First-principles data

## Cu2HgSnSe2Te2 (Fmm2, No. 42)
PET-OMAD-S (machine-learned potential) results
volume per atom: 27 A^3/atom

## LiSrCuClF5 (P1, No. 1)
r2SCAN results
volume per atom: 14 A^3/atom

## Na2La2Se3S (Cm, No. 8)
PBEsol results
volume per atom: 27 A^3/atom

## VRh (Cmmm, No. 65), -0.8% uniaxial strain along [001]
HSE06 results
volume per atom: 13 A^3/atom
measured: unstrained VRh (P4/mmm): volume = 13.58 Å³/atom (diffraction)

## Cs2Sr2PAs (P4mm, No. 99)
PBEsol+D3(BJ) results
volume per atom: 36 A^3/atom

## LaHfNi2Ge2 (P-3m1, No. 164)
LDA results
volume per atom: 17 A^3/atom

## Mg4ZnS2Te3 (Imm2, No. 44)
MACE-MPA-0 (machine-learned potential) results
volume per atom: 29 A^3/atom

## CdNS3 (R-3, No. 148)
HSE06+D3(BJ) results
volume per atom: 18 A^3/atom

## Au7Pt (Fm-3m, No. 225)
PET-OMAD-S (machine-learned potential) results
volume per atom: 17 A^3/atom

## Zr3Nb2TiN6 (P3m1, No. 156)
MACE-MPA-0 (machine-learned potential) results
volume per atom: 11 A^3/atom

## Al4P3N (Pm-3m)
HISS results
volume per atom: 14 A^3/atom

## Sn2Ge3C (Cm)
GAM results
volume per atom: 24 A^3/atom